compound  symmetry  case  functional  remark  result  observed
ZnGeN2  P-6m2  -  PBE+D3(BJ)  -  V/N 12.7 A^3/atom  ZnGeN2 (Pna21): volume = 11.40 Å³/atom (diffraction)
TaPb$_{2}$ScO$_{6}$  P4/mmm, No. 123  initial symmetry P4/mmm  SCAN  -  calculated E$_{g}$^dir 2.472 eV  -
VTe$_{2}$  -  free-standing 2D crystal  vdW-DF  -  vacuum work function 4.99 eV  -
PbCd$_{3}$  R-3m, No. 166  -  DFT (PBEsol)  -  density of states N(E) averaged over approximately E$_{F}$ ± 0.2 eV 0.347 states/eV per atom; mean magnitude of the group velocity on the Fermi surface 10.54 10⁵ m/s  -
C49 TiSi$_{2}$  Cmcm, No. 63  uniaxially strained by -3% along [010]  DFT (PBE)  -  density of states N(E) averaged over approximately E$_{F}$ ± 0.2 eV 0.272 states/eV per atom; strain energy 7.973 meV atom⁻¹; applied uniaxial stress (σ > 0 for tension) -5.688 GPa  -
NbInS$_{4}$  I-4, No. 82  -  DFT (PBEsol)  without LO-TO splitting  top zone-centre optical mode 418 1/cm  -
Ti$_{3}$HfSi$_{4}$  Pmmm, No. 47  P = 7.5 GPa  rVV10  -  density of states N(E) averaged over approximately E$_{F}$ ± 0.2 eV 0.488 states/eV per atom  -
Al$_{3}$GaMg$_{2}$O$_{8}$  Cm, No. 8  uniaxially strained by -1.2% along [010]  DFT (PBEsol)  -  V/N 10.0 A^3/atom  -